Calculated properties

- C18H16Cl2N4O2S2 (P-1): rVV10 CBM effective mass 2.12 mₑ
- PbPd5Sb (P4/mmm): revTPSS (remark: doubtful: it includes the strain energy of another functional's geometry) heat of formation -0.35 eV/atom
- Hf2GaC (R3m), at 2 GPa: SCAN+rVV10 mean atomic volume 15.6 Å³/atom
- Br3C2N (P2_1/c), under 1.5 GPa: B3LYP+SOC theoretical Eg^dir 4.383 eV
- AlSb (Cmcm): DFT-LDA mean atomic volume 22.8 Å³/atom; vs experiment: AlSb (F-43m): volume 28.86 Å³/atom (diffraction)
- B2Fe3U (P6/mmm), +1.5% biaxial strain parallel to (0001): DFT (PBEsol) average DOS within approximately ±0.2 eV of the Fermi level 0.750 states/eV per atom, strain energy per atom 7.550 meV/atom, mean in-plane normal stress in the tension-positive convention 7.537 GPa
- Al3SSe2 (Immm): r2SCAN meta-GGA average DOS within approximately ±0.2 eV of the Fermi level 0.387 states/eV per atom
- CuGa2Sc6 (P-62m): DFT (PBEsol) heat of formation -0.36 eV/atom
- PbSn2Te5Zn2 (I4mm): PET-OMat-S (machine-learned potential) lowest optical phonon frequency at Γ (imaginary shown as negative) -97.87 1/cm
- O8SnTi3 (P2): r2SCAN meta-GGA CBM effective mass 1.57 mₑ
- Ta2Nb2Ru5Co (Cm), Cm order with 80% unlike pairs: DFT (PBEsol) (remark: doubtful: it relaxed to a cell whose proportions differ from the given one's by over 8%) average DOS within approximately ±0.4 eV of the Fermi level 0.641 states/eV per atom
- AsCaGaO (P6_3mc), sheared by +1.5% between the [0001] and [1-100] axes: r²SCAN+D4 (remark: doubtful) CBM effective mass 0.29 mₑ